Compound & Symmetry & experimental value & Functional & Remark & Result \\
\hline
Sn11MoO24 & Pmmm & - & r2SCAN meta-GGA & - & largest atom-resolved magnetic moment 1.08 Bohr magnetons; magnetization 0.00 T; lowest energy among non-FM spin configurations, referenced to FM -5 meV per magnetic atom \\
3R-niobium(IV) sulfide & R3m, No. 160 & - & r2SCAN+rVV10 & - & largest atom-resolved magnetic moment 0.43 Bohr magnetons; magnetization 0.00 T; lowest energy among non-FM spin configurations, referenced to FM -9 meV per magnetic atom \\
V12Ge3P & Pmmm & - & r2SCAN meta-GGA & the magnetic order is undecided & largest atom-resolved magnetic moment 0.07 Bohr magnetons; magnetization 0.04 T; magnitude of the spin polarization at the Fermi level 16 %; lowest energy among non-FM spin configurations, referenced to FM 0.0 meV per magnetic atom \\
Cr1 Li2 Na1 O4 & I-42m, No. 121 & - & r2SCAN+U & the magnetic order is undecided & largest atom-resolved magnetic moment 0.80 Bohr magnetons; magnetization 0.00 T; lowest energy among non-FM spin configurations, referenced to FM -1 meV per magnetic atom \\
Y7WSi8O28 & P1 & - & r2SCAN0 & the magnetic order is undecided & largest atom-resolved magnetic moment 1.53 Bohr magnetons; magnetization 0.06 T \\
Ba1 Fe2 O5 Y1 & Pmma, No. 51 & - & HSE06 hybrid DFT & - & largest atom-resolved magnetic moment 3.78 Bohr magnetons; magnetization 0.00 T; lowest energy among non-FM spin configurations, referenced to FM -164 meV per magnetic atom \\
In2 Ir1 O6 & P321, No. 150 & - & r2SCAN meta-GGA & - & largest atom-resolved magnetic moment 1.08 Bohr magnetons; magnetization 0.00 T; lowest energy among non-FM spin configurations, referenced to FM -71 meV per magnetic atom \\
Sb1 Y1 Zr1 & I4/mmm, No. 139 & - & r2SCAN meta-GGA & the magnetic order is undecided & largest atom-resolved magnetic moment 0.10 Bohr magnetons; magnetization 0.06 T; magnitude of the spin polarization at the Fermi level 26 %; lowest energy among non-FM spin configurations, referenced to FM 0.0 meV per magnetic atom \\
Ag8 F48 Rh1 V7 & R-3, No. 148 & - & r2SCANh & the magnetic order is undecided & largest atom-resolved magnetic moment 0.82 Bohr magnetons; magnetization 0.03 T \\
Fe3 Ga1 Li4 O8 & P-4m2, No. 115 & - & r2SCAN+U+rVV10 & - & largest atom-resolved magnetic moment 3.95 Bohr magnetons; magnetization 0.00 T; lowest energy among non-FM spin configurations, referenced to FM -185 meV per magnetic atom \\
O48 Si15 Ta1 Zn16 & P1, No. 1 & - & r2SCAN meta-GGA & the magnetic order is undecided & largest atom-resolved magnetic moment 0.14 Bohr magnetons; magnetization 0.01 T \\
XA-type Fe2CoSi & - & saturation moment per atom 1.3 μB (polycrystal, 1.8 K, SQUID magnetometry) & r2SCAN meta-GGA & - & largest atom-resolved magnetic moment 2.81 Bohr magnetons; magnetization 1.42 T; magnitude of the spin polarization at the Fermi level 13 %; lowest energy among non-FM spin configurations, referenced to FM 126 meV per magnetic atom \\
Ni2 Te3 Ti1 & P21/m, No. 11 & - & r2SCAN+rVV10 & the magnetic order is undecided & largest atom-resolved magnetic moment 0.29 Bohr magnetons; magnetization 0.00 T; magnitude of the spin polarization at the Fermi level 0.00 %; lowest energy among non-FM spin configurations, referenced to FM -1 meV per magnetic atom \\
B2 NiZn & - & - & r2SCAN meta-GGA & - & largest atom-resolved magnetic moment 0.22 Bohr magnetons; magnetization 0.10 T; magnitude of the spin polarization at the Fermi level 15 %; lowest energy among non-FM spin configurations, referenced to FM 4 meV per magnetic atom \\
Ba2LaCu3O7 (LaBCO) & Pmmm, No. 47 & - & r2SCAN meta-GGA & - & largest atom-resolved magnetic moment 0.42 Bohr magnetons; magnetization 0.00 T; magnitude of the spin polarization at the Fermi level 0.00 %; lowest energy among non-FM spin configurations, referenced to FM -28 meV per magnetic atom \\
Cr1 Ni31 & I4/mmm, No. 139 & - & r2SCAN meta-GGA & - & largest atom-resolved magnetic moment 2.55 Bohr magnetons; magnetization 0.86 T; magnitude of the spin polarization at the Fermi level 68 %; lowest energy among non-FM spin configurations, referenced to FM 38 meV per magnetic atom \\
o-lithium manganese dioxide & - & ordered moment 3.69 μB (for Mn, at 11 K, by neutron diffraction, on a powder) & HSE06 hybrid DFT & - & largest atom-resolved magnetic moment 3.25 Bohr magnetons; magnetization 0.00 T; lowest energy among non-FM spin configurations, referenced to FM -94 meV per magnetic atom \\
cupromolybdite (Cu3Mo2O9) & - & ordered moment 0.74 μB (for Cu, the largest of the copper sites' moments, at 1.6 K, by neutron diffraction, on a powder) & r2SCAN+U & - & largest atom-resolved magnetic moment 0.73 Bohr magnetons; magnetization 0.00 T; lowest energy among non-FM spin configurations, referenced to FM -10 meV per magnetic atom \\
GdBiTe3 & R-3m & - & r2SCAN+rVV10 & - & largest atom-resolved magnetic moment 7.04 Bohr magnetons; magnetization 0.00 T; lowest energy among non-FM spin configurations, referenced to FM -2 meV per magnetic atom \\
Mn2Te3O8 & C2/c & - & r2SCAN+rVV10 & - & largest atom-resolved magnetic moment 4.08 Bohr magnetons; magnetization 0.00 T; lowest energy among non-FM spin configurations, referenced to FM -23 meV per magnetic atom \\
B2 Ce1 Os2 Rh1 & Cmmm, No. 65 & - & r2SCAN meta-GGA & the magnetic order is undecided & largest atom-resolved magnetic moment 0.46 Bohr magnetons; magnetization 0.06 T; magnitude of the spin polarization at the Fermi level 50 %; lowest energy among non-FM spin configurations, referenced to FM 6 meV per magnetic atom \\
Nb4 O32 P8 Rb3 Sr1 & Cm, No. 8 & - & HSE06 hybrid DFT & the magnetic order is undecided & largest atom-resolved magnetic moment 0.45 Bohr magnetons; magnetization 0.02 T \\
Cd1 Ni6 Y12 & Im-3, No. 204 & - & r2SCAN meta-GGA & the magnetic order is undecided & largest atom-resolved magnetic moment 0.08 Bohr magnetons; magnetization 0.05 T; magnitude of the spin polarization at the Fermi level 3 % \\
Bi7 O32 Re1 V8 & P1, No. 1 & - & HSEsol & the magnetic order is undecided & largest atom-resolved magnetic moment 1.33 Bohr magnetons; magnetization 0.07 T; lowest energy among non-FM spin configurations, referenced to FM 17 meV per magnetic atom \\